DFT results

Within r2SCAN+D3(BJ), orthorhombic ordered Sn0.25Ge0.25Si0.5O2 [Immm] is found to have a CBM effective mass of 0.33 m₀. Within PBEsol, zircon-type ScPO4 [I41/amd] is found to have a volume of 10.5 Å³ per atom. Experiment gives it a volume of 10.50 Å³/atom (diffraction). tetragonal In2AuNi3 [I4mm] was studied in MACE-MPA-0 (machine-learned potential), where its VRH shear modulus G equals 18.80 GPa, its polycrystalline Young's modulus (Hill) equals 52.89 GPa, its elastic modulus C11 equals 123.3 GPa, its elastic modulus C12 equals 65.70 GPa, its elastic modulus C13 equals 83.14 GPa and its elastic modulus C33 equals 150.4 GPa. Within LDA (VWN), an ultrathin sheet of Janus PtSSe (2 monolayers) is found to have a theoretical minimum direct band gap of 0.850 eV. A neutral Li interstitial defect in Si (vs. pure elements, 32 atoms/cell) was studied in PW91 (remark: doubtful: it includes the strain energy of another functional's geometry), where its ΔEf equals 0.47 eV. Within PBE, N on the O site (3-fold site) in rhombohedral ordered Na0.5Li0.5NbO3 [R3] (x_N = 16.7%) is found to have a total magnetic moment per cell of 1 μ_B and a largest on-site spin moment of 0.849 μ_B. monoclinic NbTi2N3 [C2/m] was studied in SevenNet-0 (machine-learned potential), where its bulk modulus B equals 265 GPa. In on the Mg site in η-Zn2Mg [P63/mmc] (substitution level 1/12) was studied in PBEsol, where its unit-cell edge length a equals 5.150 Å, its c-axis length equals 8.364 Å, its average distance from the dopant site to its 16 nearest neighbors equals 3.073 Å and its ΔV_atom/V_atom equals 0.825 %. A neutral Al-on-Ga antisite (4-fold site) in GaAlO3 [Cm] (30-atom cell) was studied in PBE, where its mean radial displacement of the defect's first coordination shell (positive outward) equals -0.069 Å and its maximum change in position of a host atom equals 0.071 Å. Within PBEsol, Ni on the Mn site in tetragonal CoMnSrAs2 [I-4m2] (substitution level 1/5) is found to have a density of states within about 0.4 eV of the Fermi energy of 0.701 states/eV per atom, a spin polarization P close to the Fermi level of -11.60 %, a total magnetic moment per cell of 2.412 μ_B and a largest on-site spin moment of 1.153 μ_B. Within r2SCAN+D3(BJ), trigonal HfSTe [P3m1] is found to have a density of states within about 0.4 eV of the Fermi energy of 0.114 states/eV per atom. Within r2SCAN+D4, a neutral Na-site vacancy in hexagonal BiNa3 [P63/mmc] (24 atoms/cell) (remark: doubtful: the moment doesn't fit the electron count, so bands are partly filled on this k-mesh) is found to have a total magnetic moment per cell of 0.840 μ_B and a largest on-site spin moment of 0.101 μ_B. Within LDA, orthorhombic KCsPO3F [Pnma] (remark: doubtful: it includes the strain energy of another functional's geometry) is found to have an enthalpy of mixing ΔH_mix from the Pnma end members K2PO3F and Cs2PO3F of 4.754 meV atom⁻¹. Within PBE, InPb [R-3m] is found to have a volume of 30.0 Å³ per atom. The (110) surface of TiTaRu2 [P4/mmm] (8.7 Å film) was studied in r2SCAN, where its surface energy equals 2.39 J m-2. Within PBE, neutral antisite N on the C sublattice in rhombohedral CaCN2 [R-3m] (32 atoms/cell) is found to have a largest on-site spin moment of 0.305 μ_B. Within r2SCAN+D3(BJ), P on the Te site (site 8 of 8) in monoclinic SnMo2WTe8 [Pm] (substitution level 1/16) is found to have a density of states within about 0.4 eV of the Fermi energy of 0.425 states/eV per atom. the trigonal PtTe2(10-10) surface [P-3m1] (slab thickness = 7.0 Å) was studied in WC, where its density of states within about 0.2 eV of the Fermi energy equals 0.216 states/eV per atom. Rb2AlGaO4 [I-4m2] was studied in SevenNet-0+D3(BJ) (machine-learned potential), where its enthalpy of mixing ΔH_mix from the Fd-3m end members RbAlO2 and RbGaO2 equals -5.310 meV atom⁻¹. Within PBEsol, neutral antisite Zn on the Mg sublattice in trigonal ZnMg2O3 [P-3m1] (24 atoms/cell) is found to have a mean radial displacement of the defect's first coordination shell (positive outward) of 0.024 Å and a maximum change in position of a host atom of 0.028 Å. Within PBE, the hexagonal MnSe(10-10) surface [P63/mmc] (slab thickness = 6.5 Å) (remark: not the ground state) is found to have a density of states within about 0.2 eV of the Fermi energy of 0.547 states/eV per atom, a spin polarization P close to the Fermi level of 17.64 % and a largest on-site spin moment of 4.200 μ_B. Within r2SCAN+D3(BJ), InGaSe2 [R3m] is found to have an orientationally averaged effective hole mass (harmonic average) of 0.200 m₀. The (100) surface of ZrVNi4 [C2/m] (11.7 Å film) was studied in LDA (remark: doubtful: it includes the strain energy of another functional's geometry), where its surface energy equals 2.67 J m-2. Within RPBE, the monoclinic ordered Ge0.4Si0.6(100) surface [C2/m] (9.8 Å thick hydrogen-passivated film) (remark: doubtful: it includes the strain energy of another functional's geometry) is found to have an excess energy per unit surface area vs. the bulk and free H2 molecules of 0.120 J m-2.